| Compound | Symmetry | System | expt. | Theory | Remark | Result |
|---|---|---|---|---|---|---|
| HfSc₂N₃ | No. 164 | - | - | r2SCAN | - | net magnetization 0.0 μ_B/atom |
| NiTaO4 | I41md | gap: G0W0, wavelength: 365, period: 100, width: 30, height: 150 | - | r²SCAN with the gap of VASP's G₀W₀@r²SCAN, with independent particles | - | index of refraction of the film at 365 nm 2.61; imaginary refractive index k of the film at 365 nm 0.72 |
| Ta₂HfTe₆ | No. 12 | - | - | r²SCAN+rVV10 | - | a-axis plasma energy ħω_p 2.08 eV; b-axis plasma frequency 2.69 eV; ω_p,c 0.78 eV; max. eigenvalue of the ω_p tensor 2.69 eV |
| GaAg₃ | No. 187 | - | - | r2SCAN | - | phonon-limited resistivity at 300 K along the most conductive direction (r2SCAN) 5.47 uOhm cm |
| Al₂Zn₃Te₆ | No. 146 | - | - | DD-r²SCANH with spin-orbit coupling | - | theoretical E_g 2.6 eV |
| Sr5As2P6 | C2/m | - | - | HSE06 | - | theoretical E_g (direct) 1.78 eV |
| half-Heusler ZrCoSb | F-43m | - | Young's modulus 207 GPa (half-Heusler, polycrystal, PEM) | r2SCAN | - | shear modulus 86 GPa; elastic modulus (E) 216 GPa |
| V₂LuO₆ | No. 2 | - | - | r²SCAN+U | without LO-TO splitting | top zone-centre optical mode 880 cm⁻¹ |
| B20 RuGe | P213 | - | band gap 0.15 eV (B20 cubic, ceramic, electrical resistivity) | evGW0 from r²SCAN | - | minimum direct band gap (evGW0) 0.45 eV |
| La₅AsS₄ | No. 139 | - | - | r2SCAN | - | phonon-limited resistivity at 300 K along the most conductive direction (r2SCAN, with any spin-orbit correction) 21.53 uOhm cm |
| GaPSe₂S₂ | No. 16 | - | - | r2SCAN | - | ΔH_f -0.4 eV per atom |
| LaY3Sc4O12 | Pm | - | - | HSE06 | - | lattice thermal conductivity along the a axis at 300 K from the Boltzmann transport equation with HSE06 2.79 W/m·K; lattice contribution to the thermal conductivity along b at 300 K (Boltzmann transport, HSE06 hybrid functional) 2.46 W/m·K; lattice thermal conductivity along the c axis at 300 K (BTE, HSE06) 2.94 W/m·K; phonon MFP at 50% of cumulative κ_L at 300 K from the HSE06 Boltzmann transport equation 30.0 nm; mean phonon thermal conductivity κ_ph at 300 K for isotopically pure material (Boltzmann transport, HSE06) 2.73 W/m·K; relative contribution of four-phonon processes to the scattering of heat-carrying modes at 300 K, from the Boltzmann transport equation with HSE06 14.5 % |
| Ti₈Gd₇O₂₆ | No. 1 | - | - | r²SCAN+U | without LO-TO splitting | top zone-centre optical mode 817 cm⁻¹ |
| Cd3Se2S | Cc | (101) surface | - | r2SCAN | - | surface energy 0.4 J/m² |
| wadsleyite (Mg₂SiO₄) | No. 74 | - | Mg2SiO4 (forsterite, Pnma): optical gap 7.5 eV (single crystal, onset of absorption, possibly excitonic, band gap may be higher, optical transmission) | HSE06 | - | theoretical E_g 6.6 eV |
| xenotime-type LuAsO₄ | - | - | - | HSE06 | - | theoretical E_g (direct) 5.98 eV |